formula	symmetry	case	functional	remark	result	lab value
AgScMnCl6	P312, trigonal	-	MACE-MPA-0 (machine-learned potential)	without LO-TO splitting	maximum zone-center phonon frequency (no LO-TO splitting) 256 1/cm	-
ZnLa3O	Pm-3m, cubic	-	SG4	-	bulk modulus B 69 GPa	-
spinel Zn2SnO4	Fd-3m	-	MACE-MPA-0 (machine-learned potential)	without LO-TO splitting	maximum zone-center phonon frequency (no LO-TO splitting) 625 1/cm	highest zone-centre phonon 667 cm⁻¹ (inverse spinel, ceramic, 300 K, Raman spectroscopy)
Ca2LaInO	P4/mmm, tetragonal	-	AM05	-	volume 23.7 Å^3/atom	-
NiAgCu3	Imm2, orthorhombic	(001) plane strained biaxially by -1.5%	r2SCAN+rVV10	-	density of states N(E) averaged over approximately EF ± 0.2 eV 0.431 states/eV per atom	-
SrAl2PtPb	I4mm, tetragonal	-	PBEsol	-	C33 107.8 GPa; C44 31.40 GPa; ν_VRH 0.312; polycrystalline longitudinal sound velocity 3.759 km s⁻¹; polycrystalline transverse sound velocity 1.965 km s⁻¹; θD from the mean sound velocity 231.6 K	-
TiF	R-3m, rhombohedral	(0001) plane strained biaxially by -1%	rVV10	without LO-TO splitting	maximum zone-center phonon frequency (no LO-TO splitting) 517 1/cm	-
purple plague (AuAl2)	Fm-3m	-1.2% biaxial strain in the (001) plane	PBEsol	-	volume 17.9 Å^3/atom	unstrained AuAl2 (Fm-3m): volume 18.00 Å³/atom (diffraction)
MgZnSe2	Pmn21	-	PBEsol	-	static dielectric constant 8.6	-
Mg3BN3	P6_3/mmc, hexagonal	(10-10) plane strained biaxially by +1.6%	HSE06	-	volume 12.6 Å^3/atom	unstrained Mg3BN3 (P63/mmc): volume 12.46 Å³/atom (diffraction)
SrCdSi	P6_3/mmc, hexagonal	-	HSE06	-	formation energy from the elements -0.38 eV per atom	-
KRhO2	R3m, rhombohedral	-	revTPSS	-	calculated smallest valence-to-conduction band gap at the same k-point 1.796 eV	-
AgZnPO4	I-4, tetragonal	-	SevenNet-0 (machine-learned potential)	-	formation energy from the elements -1.66 eV per atom	-
Sr3BSbO3	P6_3/mmc, hexagonal	-	r2SCAN	doubtful	hole conductivity effective mass (directional harmonic mean) 0.935 m₀	-
Mg2Zn3Al	R-3m, rhombohedral	-	vdW-DF-cx	-	volume 16.8 Å^3/atom	-
YCuGe	P6_3mc, hexagonal	cell parameters taken from YAuGe	r2SCAN	-	density of states N(E) averaged over approximately EF ± 0.2 eV 0.145 states/eV per atom	-
Cd2SiGeP4	I-4, tetragonal	-	GLLB-SC	-	electron band mass 0.26 m₀	-
MgZnO2	P4/nmm, tetragonal	under an applied pressure of 1.5 GPa	PET-OMAD-S (machine-learned potential)	-	volume 9.5 Å^3/atom	-
Mg2Ru3In	Cmmm, orthorhombic	-	WC	-	volume 15.6 Å^3/atom	-
YCu2Al3	P6/mmm, hexagonal	shear strain of +4.5% between the [0001] and [11-20] directions	HSE06	-	calculated band gap Eg 0.00 eV	-
Ag2Au3Sn	P1	-	PBEsol	-	formation energy from the elements -0.09 eV per atom	-
Fe3As2	P-3m1, trigonal	-	rMS-RPBEl	-	density of states N(E) averaged over approximately EF ± 0.2 eV 0.541 states/eV per atom; spin polarization near the Fermi level 4.14 %; largest local magnetic moment (spin contribution) 1.909 μB	-
CdZn4S3Te2	R3m	at 2 GPa	HSE06	-	volume 23.8 Å^3/atom	-
Cd2ZnTe3	Cmc21	-	LDA	doubtful: it includes the strain energy of another functional's geometry	formation energy from the elements -0.34 eV per atom	-
ErCu4Zn	F-43m, cubic	cell parameters taken from ScCu4Zn	PBEsol	-	⟨dNN⟩ 2.542 Å; Er-site bond length averaged over the 16 nearest neighbours 2.867 Å	-
MgTaCu2	Pmmm, orthorhombic	-	PET-MAD-S 1.6 (machine-learned potential)	-	volume 14.7 Å^3/atom	-
LuScAs2O8	I-4, tetragonal	-	Hartree-Fock	-	polycrystalline transverse sound velocity 3.716 km s⁻¹; θD from the mean sound velocity 555.3 K	-
Rh2Pd3	I4/mmm, tetragonal	-	HSE06	-	calculated band gap Eg 0.00 eV	-
NiPtAl2	P4/mmm, tetragonal	+1.6% [001] uniaxial strain	GAM	-	density of states N(E) averaged over approximately EF ± 0.2 eV 0.412 states/eV per atom; average electron speed at the Fermi level 6.806 10⁵ m/s; strain energy 0.680 meV per atom; uniaxial stress σ (positive in tension) 0.836 GPa	-
Y2LuAlO6	R-3, rhombohedral	(10-10) plane strained biaxially by +1%	r2SCAN0+SOC	-	calculated smallest valence-to-conduction band gap at the same k-point 7.009 eV	-
CaMgY4O8	Amm2	-	PBEsol	doubtful: the cell and its end members may not have kept one structure	energy of mixing ΔE_mix (reference states: CaY2O4 and MgY2O4, both in space group Cmcm) 2.548 meV per atom	-
MgHfPt2	Fm-3m, cubic	-	PBEsol	-	density of states N(E) averaged over approximately EF ± 0.2 eV 0.468 states/eV per atom; average electron speed at the Fermi level 7.913 10⁵ m/s; Voigt–Reuss–Hill shear modulus 43.54 GPa; Hill-averaged Young's modulus 120.5 GPa; C11 199.1 GPa; C12 160.6 GPa	-